Simulation summary

Compound  Space group  Case  experimental value  Method  Remark  Result
alpha-beryllium monoxide  -  biaxial ε∥ = +0.5%, (0001) plane  unstrained BeO (P63mc): volume = 6.90 Å³/atom (diffraction)  PBEsol  -  average volume per atom 6.9 Å³/atom
ordered Zn0.5Hg0.5I2  P-4m2  -  -  LDA (VWN)  -  CBM effective mass 0.20 m_e
ordered Mg0.5Zn0.5O  P4mm  -0.75% strain applied along the [001] axis  -  PBEsol  -  strain energy 0.363 meV per atom; uniaxial normal stress (compression negative) -1.566 GPa
ordered In0.5Ga0.5As0.75Sb0.25  Pm  biaxial ε∥ = +2%, (001) plane  -  PBEsol  -  strain energy 7.324 meV per atom; ⟨σ∥⟩ (tension positive) 2.154 GPa
CoPdNi2  Pmm2  -  -  PBEsol  -  enthalpy of formation 0.08 eV per atom
CoCu  Imma  -  -  PBEsol  -  mass density 9.281 g/cm³; ⟨dNN⟩ 2.485 Å; cell length a 5.001 Å; lattice parameter b 6.963 Å; lattice parameter c 5.035 Å
natrite (disodium carbonate)  -  -  Na2CO3 (C2/m): highest zone-centre phonon = 1425 cm⁻¹ (film, 80 K, infrared absorption)  PBE  without LO-TO splitting  highest-frequency Γ mode without LO–TO splitting 1405 cm^-1
TaVO5  Pmm2  +4.5% [010]/[001] shear strain  -  LDA  -  CBM effective mass 2.05 m_e
rock-salt vanadium monohydride  -  -  -  PBEsol  -  density of states at the Fermi level 0.796 states/eV per atom; mean carrier speed at the Fermi energy 3.034 10⁵ m/s
CaZnO2  P-6m2  -  -  HSE03  -  computed E_gap 1.96 eV
GeSb2Se4  I-4m2  0.5 GPa  -  PBE  -  cell length a 5.715 Å; lattice parameter c 11.29 Å; mass density 5.694 g/cm³; ⟨dNN⟩ 2.827 Å; shortest bond length from Se to its first coordination sphere 2.792 Å; longest center-to-vertex distance in the Se coordination polyhedron 2.858 Å
Au3Cu3Bi2  Amm2  -  -  PBE  -  average volume per atom 19.5 Å³/atom
wurtzite gallium monoarsenide  P6_3mc  +2.25% [11-20]/[1-100] shear strain  -  bond-order (force field)  -  strain energy 1.475 meV per atom; shear stress component 0.922 GPa
LaIn2N3  P-3m1  P3m1 ordering, 33% unlike pairs  -  LDA  -  computed E_gap 0.34 eV
LaScB2O6  R-3  +0.75% uniaxial strain along [11-20]  -  vdW-DF-C09  -  strain energy 0.308 meV per atom; uniaxial normal stress (compression negative) 1.168 GPa
germanium(II) sulfide (GeS)  -  2D sheet  -  PBE  -  CBM effective mass 0.31 m_e
2H-stannic sulfide  -  -  electronic permittivity = 7.6 (in the basal plane), refractive index = 2.16 (along c)  PBE+D3(BJ)  -  lowest optical phonon frequency at Γ (imaginary shown as negative) 199.9 cm^-1; average high-frequency dielectric constant 8.362; long-wavelength index of refraction (isotropic average) 2.892
fluorite-type PtIn2  -  -  -  PBEsol  -  mean density of states in a window of roughly ±0.2 eV centred on EF 0.385 states/eV per atom; mean carrier speed at the Fermi energy 11.24 10⁵ m/s
MgCo6Si6  P6/mmm  -  -  PET-OMat-S (machine-learned potential)  -  lowest optical phonon frequency at Γ (imaginary shown as negative) -107.3 cm^-1
Ti3Se5Te  P3m1  -  -  r2SCAN+rVV10  doubtful: it includes the strain energy of another functional's geometry  enthalpy of formation -1.23 eV per atom
indium(II) telluride (InTe)  Pnnm  -  InTe (tetragonal, I4/mcm): density = 6.29 g/cm³  PBEsol  -  mass density 6.932 g/cm³; ⟨dNN⟩ 2.918 Å; cell length a 4.390 Å; lattice parameter b 12.06 Å; lattice parameter c 4.389 Å; ⟨d⟩ from the Te site to its 3 NNs 3.046 Å
Li2La2Ti3O10  I4/mmm  biaxial ε∥ = +1.5%, (110) plane  -  PBEsol  -  relative change in the (110) interplanar spacing -0.927 %
GaAl5N6  P31m  biaxial ε∥ = +2%, (11-20) plane  -  PBE  -  cell length a 5.509 Å; lattice parameter c 5.163 Å; mass density 3.590 g/cm³; ⟨dNN⟩ 1.915 Å; shortest bond length from N to its first coordination sphere 1.902 Å; longest center-to-vertex distance in the N coordination polyhedron 2.010 Å
Hf4Al2CN  P-3m1  -  -  PBE  -  cell length a 3.242 Å; lattice parameter c 14.30 Å; mass density 10.13 g/cm³; ⟨dNN⟩ 2.433 Å; shortest bond length from Al to its first coordination sphere 2.960 Å; longest center-to-vertex distance in the Al coordination polyhedron 3.242 Å